fluorite cadmium(II) fluoride by rVV10 => E_f -2.33 eV per atom; vs observed: formation enthalpy -2.421 eV/atom
β-K2SO4-type thallium(I) selenate by HSE06 (remark: it relaxed far from the starting structure) => E_f -0.82 eV per atom; vs observed: formation enthalpy -151 kcal/mol, or -0.935 eV/atom (298 K)
Ba₄Ru₃O₁₀ (Cmce) by LAK => E_f -2.22 eV per atom
CsInTe2 (C2/c) by r²SCAN0 => E_f -1.03 eV per atom
Th₃Si₂ (P4/mbm) by OFR2 => E_f -0.65 eV per atom; vs observed: formation enthalpy -284.9 kJ/mol (tetragonal, 298 K)
CsGdZnTe₃ (Cmcm) by r²SCAN+D3 => E_f -1.29 eV per atom
LaPO4 (P21/c) by RPBE => E_f -2.84 eV per atom; vs observed: formation enthalpy -1994 kJ/mol (powder, 298 K, oxide melt solution calorimetry)
lanthanum oxysulfate (C2/c) by PBEsol => E_f -2.81 eV per atom
rhombohedral chromium(III) bromide by vdW-DF3-opt2 => E_f -0.79 eV per atom; vs observed: formation enthalpy -427 kJ/mol (298 K)
samarium orthophosphate (P2₁/c) by BLYP => E_f -3.01 eV per atom; vs observed: formation enthalpy -1966 kJ/mol (monazite, powder, 298.15 K, high temperature drop solution calorimetry)
bixbyite In2O3 (Ia-3) by PET-MAD (a learned potential that was trained on r²SCAN), at its own relaxed structure and not DFT's => E_f -1.85 eV per atom; vs observed: formation enthalpy -925.8 kJ/mol, or -1.919 eV/atom (298 K, Kubaschewski thermochemical tables)
Tl₂Hg₃Te₄ (C2/c) by HSE06, corrected for spin-orbit coupling => E_f -0.27 eV per atom
LuAu₂ (I4/mmm) by r²SCAN+D4 => E_f -0.92 eV per atom
BiNbO4 (Pnna) by B3LYP => E_f -2.29 eV per atom
hexagonal lanthana (P3̄m1) by revPBE => E_f -3.25 eV per atom; vs observed: formation enthalpy -1794 kJ/mol (A-type)
L21 Ru₂TiSn by vdW-DF-cx => E_f -0.58 eV per atom
ε-cobalt monosilicide by HSE06+D3 => E_f -0.51 eV per atom; vs observed: formation enthalpy -24 kcal/mol (FeSi type)
CeRu₂Si₂ (I4/mmm) by PBE0 => E_f -1.10 eV per atom
Cu3Au-type Pd₃Pb by BLYP => E_f -0.24 eV per atom; vs observed: formation enthalpy -118 kJ/mol, or -0.307 eV per atom (give or take 0.032, by direct synthesis calorimetry)
L21 Pd₂HfAl by r²SCAN-L => E_f -0.76 eV per atom
stannite CCoTS by B3LYP => E_f -0.57 eV per atom
AuTeI (P2₁/c) by r2SCAN => E_f -0.14 eV per atom
Cr₅Ge₃ (I4/mcm) by SCAN => E_f -0.01 eV per atom
FeAl2O4 (Fd-3m) by revTPSS => E_f -2.45 eV per atom; vs observed: formation enthalpy -1995.3 kJ/mol (298 K)
rhombohedral germanium monotelluride by B3LYP (remark: it relaxed far from the starting structure) => E_f -0.07 eV per atom; vs observed: formation enthalpy -49.6 kJ/mol (at 298 K)
perovskite YTiO₃ (Pnma) by r²SCAN+D3 => E_f -3.58 eV per atom
KInSe₂ (C2/c) by BLYP => E_f -0.97 eV per atom
Mn₂ZnAs₂ (P3̄m1) by PBE+D3 => E_f -0.05 eV per atom
MnP-type NiSi (Pnma) by BEEF-vdW, with its ensemble's spread => E_f -0.45 eV per atom; vs observed: formation enthalpy -89.6 kJ/mol (298 K)
CsYHgSe3 (Cmcm) by HSE06+D3 => E_f -1.47 eV per atom
chromium trifluoride (R3̄c) by PBEsol => E_f -2.61 eV per atom; vs observed: formation enthalpy -277 kcal/mol, or -3 eV/atom (298 K)
tantalum tetrachloride (C2/m), after r2SCAN+rVV10 structural relaxation by RPA => E_f -1.46 eV per atom; vs observed: formation enthalpy -705 kJ/mol (monoclinic, 298 K)